W$_7$Ti in P4/mmm, tetragonal by PBEsol → volume 15.6 Å³/atom
Bi2TeO6 in Aea2, +0.75% biaxial strain in the (001) plane by HSE06 → calculated smallest direct gap 2.740 eV
tristrontium tungstate (Sr$_3$WO$_6$) in C2/m, monoclinic by LAK → electron effective mass 1.00 m_e
Sn2PtS3Se3 in P3m1, +1% uniaxial strain along [1-100] by MACE-MPA-0+D3(BJ) (machine-learned potential) → volume 22.7 Å³/atom
AlGa$_2$InP$_2$N$_2$ in P2, monoclinic by r²SCAN → shortest distance from P to its first shell of neighbours 2.294 Å, longest distance from P to its first shell of neighbours 2.430 Å
AlIn$_2$AsSb$_2$ in F222, orthorhombic by MACE-MPA-0 (machine-learned potential) → volume 25.2 Å³/atom
Zn$_3$RuLa$_4$ in Pmm2, orthorhombic by PBEsol → density 7.077 g/cm³, mean distance to the nearest neighbour 2.826 Å, lattice constant a 3.987 Å, lattice constant b 4.587 Å, lattice constant c 10.94 Å, mean distance from the Zn site to its 9 nearest neighbours 3.068 Å
PdRbCsSe$_2$ in C2/m, monoclinic, ordered C2/m structure with 43% unlike-atom pairs by HSE06 → formation energy -1.04 eV/atom
HfNbCPb in P-3m1, trigonal by SOGGA → formation energy -0.55 eV/atom
Ga6NSb5 in P3m1 by HSE06 → calculated band gap 0.00 eV
iron(II) bromide (FeBr$_2$) in C2/m, monoclinic, fixed MnBr$_2$ cell by EV93 (remark: doubtful: the gap is so narrow that the bands may be crossed or inverted) → calculated band gap 0.13 eV
SnMnSe$_4$ in P2/m, monoclinic, parallel magnetic moments by r2SCAN+rVV10 → density of states within about 0.4 eV of the Fermi level 0.241 states/eV per atom, spin polarisation near the Fermi level 36.74 %, largest spin moment on one atom 3.344 μB
rubidium dibromoiodide (RbIBr$_2$) in R-3m, rhombohedral by PBEsol+D3 (remark: without LO-TO splitting) → highest zone-center phonon 178 cm-1
Ga$_5$NPAs$_3$ in P1, triclinic, ordered P1 structure with 45% unlike-atom pairs by PBEsol (remark: doubtful: it relaxed to a cell whose proportions differ from the given one's by over 8%) → volume 19.5 Å³/atom
Ga$_6$P$_2$AsSb$_3$ in P3m1, trigonal by WC → calculated band gap 0.00 eV
antiperovskite SnBa$_3$O in Pm-3m, cubic, ε$_{biax}$ = +3.6% in the (110) plane by rSCAN → volume 34.4 Å³/atom [measured: unstrained SnBa3O (Pm-3m): volume = 32.34 Å³/atom (diffraction)]